Computed values

Task: estimate the HSE06 result for a (10-10)-oriented surface of Cu₃SrSi₂ (P6₃/mmc) (7.0 Å slab).
Answer: density of states within about 0.2 eV of the Fermi energy 0.332 states/eV per atom

Task: estimate the LDA result for As substituting for Se in rock-salt YSe (Fm-3m) (1 in 27).
Answer: density of states within about 0.4 eV of the Fermi energy 0.453 states/eV per atom

Task: estimate the PBEsol result for P substituting for Se in MgAl2Se4 (P-42m) (1 in 16).
Answer: substitution energy E_sub 2.01 eV

Task: estimate the TPSS result for a Pt atom occupying a Nb lattice site in C15 Cr₂Nb (1 out of 8).
Answer: density of states within about 0.4 eV of the Fermi energy 1.064 states/eV per atom

Task: estimate the LDA result for a nanosheet of γ-indium(II) selenide (layer count 3).
Answer: calculated band gap 0.65 eV
In the lab, InSe (layered, R3m) shows an optical gap of 1.73 eV (few layers, 3 layers, 8 K, photoluminescence).

Q: What does PET-OMat-S+D3(BJ) (machine-learned potential) give for Ga₄Al₂N₂P₃As (P1)?
A: The volume is 17.1 A^3/atom.

Task: estimate the r²SCAN result for a (111)-oriented surface of In₂Ni₆N (Fm-3m) (8.7 Å slab).
Answer: surface energy σ 1.31 J/m^2

Q: What does HISS give for the (11-20) surface of AgCuF6 (R-3) (7.9 Å film)?
A: The calculated band gap is 2.20 eV.

Q: What does PBEsol give for ScInN₂ (Pmc2₁)?
A: The volume is 14.8 A^3/atom.

Q: What does PBEsol give for a neutral vacancy on the N sublattice (site 5 of 8) in Ga₂In₃Y₃N₈ (Pm) (32-atom supercell, elemental reference states)?
A: The formation energy is 1.70 eV.

Q: What does HSE06 give for a Mg atom occupying a Sn lattice site (next to 3 Ge and 1 Si) in Si₂GeSn (P3m1) (1 out of 12)?
A: The calculated energy separation between the highest filled and lowest empty states is 0.000 eV.

Q: What does r²SCAN+D4 give for a neutral vacancy on the In sublattice (site 3 of 3) in Al₄In₃P₆As (Cm) (42-atom supercell, elemental reference states) (remark: doubtful)?
A: The formation energy is 4.55 eV.

Q: What does PET-MAD-S 1.6 (machine-learned potential) give for the (010) surface of Ca4AuSnN2 (Amm2) (8.7 Å film)?
A: The surface energy σ is 1.09 J/m^2.

Q: What does PBEsol give for a neutral vacancy on the Ta sublattice in potassium metatantalate (Cmmm) (40-atom simulation cell)?
A: The net magnetic moment of the simulation cell (spin only) is 1 Bohr magnetons and the max. atomic spin moment ms is 0.292 Bohr magnetons.

Q: What does MS1 give for a P atom occupying an O lattice site (site 1 of 3) in aluminum(III) oxide (P2₁/c) (dopant: P, 4.17%)?
A: The net magnetic moment of the simulation cell (spin only) is 1.002 Bohr magnetons and the max. atomic spin moment ms is 0.323 Bohr magnetons.

Q: What does r²SCAN give for a Ta atom occupying a Ni lattice site in In₃Ni₂ (P-3m1) (1 out of 12)?
A: The unit-cell parameter a is 4.436 Å, the lattice constant c is 5.329 Å, the average distance from the impurity site to the 11 nearest atoms is 2.814 Å and the ΔV_atom/V_atom is 3.227 %.

Q: What does r²SCAN give for zinc telluride?
A: The volume is 28.5 A^3/atom.
Measurements on it find a volume of 28.22 Å³/atom (diffraction).

Q: What does PBEsol give for L12 Pt₃Mn?
A: The density of states within about 0.4 eV of the Fermi energy is 0.835 states/eV per atom, the spin polarisation of the electronic states near the Fermi level is 37.20 %, the max. atomic spin moment ms is 3.693 Bohr magnetons, the MAE per atom (> 0 for easy axis) is 0.000 meV per atom, the MAE density (easy axis if positive) is 0.000 MJ/m³ and the M_orb for the most magnetic atomic species is 0.025 Bohr magnetons.
Experiment gives it an ordered moment of 3.6 μB (Cu3Au type, for Mn, 77 K, neutron diffraction and magnetization).

Q: What does PBEsol give for Ti substituting for Al in WAl12 (Im-3) (8.33% Ti)?
A: The density of states within about 0.4 eV of the Fermi energy is 0.503 states/eV per atom.

Q: What does PBEsol+DMFT give for NiSeS (R-3m)?
A: The largest long-lived d-shell local moment in the paramagnetic state is 0.118 Bohr magnetons, the max. d-shell μ_inst is 1.095 Bohr magnetons and the mass enhancement m*/m is 1.235.

Task: estimate the HSE06 result for a (001)-oriented surface of scheelite-type calcium molybdenum oxide (11.3 Å slab).
Answer: CBM depth below vacuum 3.71 eV

Q: What does HSE12s give for a Ti atom occupying a vanadium lattice site in Ru₄VSc₃ (R-3m) (1 out of 4)?
A: The density of states within about 0.4 eV of the Fermi energy is 0.430 states/eV per atom.

Task: estimate the HISS result for Mo3Se3I (R-3).
Answer: density of states within about 0.4 eV of the Fermi energy 0.396 states/eV per atom

Q: What does r²SCAN give for Bi₂GaZr₅Hf (Amm2)?
A: The density of states within about 0.4 eV of the Fermi energy is 0.408 states/eV per atom, the Voigt–Reuss–Hill shear modulus is 56.54 GPa, the Hill-averaged Young's modulus is 144.7 GPa, the energy of mixing ΔE_mix (reference states: Hf₆GaBi₂ and Zr₆GaBi₂, both in space group P-62m) is -15.79 meV per atom, the VRH Poisson's ratio is 0.279 and the aggregate compressional wave velocity VP is 4.496 km s⁻¹.

Q: What does PBEsol give for a (010)-oriented surface of Li₂KAs (Pmmn) (9.9 Å slab)?
A: The ionisation energy is 2.96 eV.

Task: estimate the MS-PBEl result for UKCsBr₆ (F-43m).
Answer: max. atomic spin moment ms 2.058 Bohr magnetons

Q: What does HSE06 give for a (110)-oriented surface of AcBr₂I (Cmcm) (8.9 Å slab)?
A: The avg. NN distance rNN is 3.117 Å, the film thickness measured between the outermost atomic centers is 8.074 Å and the shortest interatomic distance is 3.007 Å.

Q: What does LDA give for a (110)-oriented surface of HgGeSe (Pmn2₁) (16.6 Å slab) (remark: doubtful: it includes the strain energy of another functional's geometry)?
A: The surface energy σ is 0.33 J/m^2.

Q: What does r²SCAN give for a neutral K vacancy in K2SrCr2O8 (R-3m) (26-atom cell)?
A: The avg. 1NN radial relaxation around the defect (+ outward, − inward) is 0.024 Å and the max. displacement of host atoms is 0.099 Å.

Task: estimate the HISS result for Zr3TaSe8 (R-3m).
Answer: density of states within about 0.4 eV of the Fermi energy 0.258 states/eV per atom

Q: What does optB86b-vdW give for the (100) surface of Sc2Cu2In (P4/mbm) (14.3 Å film)?
A: The calculated band gap is 0.00 eV.

Task: estimate the r²SCAN result for MgBeSe2 (Cm).
Answer: volume 21.4 A^3/atom